Computed values

r2SCAN gives Mg5PtIn (P4/mmm) a net moment of 0.00 μB/atom.
Measurements on Mn3Ge (D0_22, I4/mmm) find a saturation moment per atom of 0.23 μB (298 K, composition Mn3.4Ge). r2SCAN predicts that hexagonal Mn₃Ge (P6₃/mmc, hexagonal) has a net moment of 0.66 μB/atom.
PBEsol gives LuBeAlO₄ (Pnma, orthorhombic) a bulk modulus of 191 GPa.
r2SCAN gives the Sc₃ZrGaSi₂Te(010) surface (Cmcm, orthorhombic) a work function of 3.88 eV.
HSE06 gives Ca₄Ti₃O₁₀ (P2₁/c, monoclinic) a net moment of 0.00 μB/atom.
Experimentally, Cu3VO4 (I-42m) has an optical gap of 1.17 eV (roughly, at an unstated temperature, by diffuse reflectance, on a powder). HSE06 predicts that copper(I) orthovanadate (Cu₃VO₄) (C2/c, monoclinic) has a computed band gap of 2.01 eV.
HSE06 gives Mg₂HfTe₄ (Cmmm, orthorhombic) a computed band gap of 0.66 eV.
r2SCAN+rVV10 gives gallium(III) chloride (GaCl₃) (P-31m, trigonal) a shear modulus of 11 GPa and a Young's modulus of 27 GPa.
r2SCAN predicts that Ca20Si8O33(CO3)3 (P1) has an energy of formation of -3.08 eV/atom.
an estimate of Ce³⁺'s light (PBEsol ΔSCF and a learned potential's force constants, scaled to measurement) gives Rb2Ba2Ca3H12 (R-3) an estimated energy of Ce³⁺'s 5d-4f emission of 2.06 eV.
r2SCAN gives the Ba₃Pt₇Au₈(010) surface (Cmmm, orthorhombic) a surface energy of 1.13 J/m2.
r2SCAN+rVV10 gives Sr₁₂Ca₄BiAs₃Te₁₀ (Pm, monoclinic) a bulk modulus of 36 GPa.
RPBE predicts that the (0001) surface of Ni9Si2As (P-3m1) (slab: large) has an adsorption energy of H2O by RPBE of -0.10 eV, an adsorption energy of NH3 by RPBE of -0.56 eV and an adsorption energy of H2O less that of NH3 by RPBE of 0.46 eV.
band alignment (HSE06, as a correction to r2SCAN+rVV10) gives the Si₅O(AsO₄)₆(10-14) surface (R-3, rhombohedral) (against: CdTe) a barrier for electrons from CdTe by HSE06 at the most stable face of -0.93 eV, a barrier for holes from CdTe by HSE06 at the most stable face of 5.22 eV and a limiting barrier from CdTe by HSE06 of -0.93 eV.
HSE06+D3 predicts that CaSiAs₂ (I-42d, tetragonal) has a volume of 22.6 Å³/atom.
In the lab, Ni2B (tetragonal, I4/mcm) shows a density of 8.05 g/cm³ (theoretical density from lattice). r2SCAN gives dinickel boride (Ni₂B) (Fm-3m, cubic) a density of 7.62 g/cm³, a cohesive energy of 5.42 eV/atom and a states at Fermi level of 0.401 per eV per atom.
an optimally tuned hybrid (PBE-based) predicts that TlIn₅GaO₉F₃ (P1, triclinic) has a tuned share of exact exchange at short range of 21.2 % and a spread of the Wannier function that it's tuned on of 1.27 Å².
r2SCAN gives Ba₂Sr₂CdSc₂HfO₈Te₂ (I-4m2, tetragonal) a volume of 18.3 Å³/atom.
HSE06 gives ScIrS₃ (R-3, rhombohedral) a computed least direct gap of 1.77 eV and a computed band gap with spin-orbit coupling of 1.61 eV.
HSE06 gives Rb₂TeCl₄ (I4/mmm, tetragonal) a computed least direct gap of 3.19 eV and a computed band gap with spin-orbit coupling of 3.09 eV.
r2SCAN gives LiSc₆HfTa₂C₆Cl₆ (C2/m, monoclinic) a density of 5.41 g/cm³, an energy above competing phases of -31 meV/atom, a cohesive energy of 6.17 eV/atom and a states at Fermi level of 0.14 per eV per atom.
HSE06 predicts that Sr₅Sn₂O₉ (P4₂/mnm, tetragonal) has a computed band gap of 4.41 eV.
r2SCAN+rVV10 predicts that ordered GaAs₀.₇₅P₀.₂₅ (P-43m, cubic) has a volume of 21.9 Å³/atom.
PET-OMat corrected by r2SCAN+U, by classical dynamics gives BaFeO2 (P42/mmc) (element: O, temperature: 1200, vacancies: 0) a log10 of O's tracer diffusion coefficient (or its upper limit) at 1200 K in the perfect crystal, in dynamics under a potential corrected by DFT of -5.69 cm²/s and a log10 of O's ionic conductivity (or its upper limit) at 1200 K in the perfect crystal, in dynamics under a potential corrected by DFT of -0.13 S/cm.